How well do first-principles methods describe MgIn2Se4 (R-3m)?

Lattice constant a: calculated: PBE+D3(BJ) 4.07 Å; r²SCAN+D3(BJ) 4.065 Å; HSE06+D3 4.067 Å; rev-vdW-DF2 4.098 Å | lab: 4.03 Å
Lattice constant c: calculated: rev-vdW-DF2 39.86 Å; r²SCAN+D3(BJ) 39.81 Å; PBE+D3(BJ) 39.58 Å; HSE06+D3 40.19 Å | lab: 39.7 Å